Calculated properties

According to r²SCAN+D4, anticotunnite Li2O (-1% uniaxial strain along [010]) has a wavenumber of the lowest-lying optical phonon at the Brillouin zone centre (negative if imaginary) of 163.2 1/cm, an average ε∞ of 2.864 and a static refractive index n(0) averaged over directions of 1.692. Experiment gives unstrained Li2O (Fm-3m) an electronic permittivity of 2.68 (infrared reflectivity). Experiment gives unstrained Li2O (antifluorite (C1), Fm-3m) a refractive index of 1.644 (at 589 nm).
At the HSE06+D3 level, ScSeF (C2/m, #12) (+2.25% biaxial strain in the (001) plane) shows a calculated lowest direct band-gap energy E_dir of 2.811 eV, an E_strained − E_unstrained of 6.434 meV/atom and an average of the two in-plane principal stresses (tension taken as positive) of 2.710 GPa.
According to PET-OMAD-S (machine-learned potential), LaLuP2 (R-3m, #166) has a shear modulus (VRH average) of 29.13 GPa, a Young's modulus E in the Hill approximation of 77.20 GPa, a C11 of 109.4 GPa, a C12 of 48.09 GPa, a C13 of 63.58 GPa and a C33 of 92.86 GPa.
According to HSE06, Ga2AlBN4 (P3m1) has a cell volume per atom of 9.8 Å3/atom.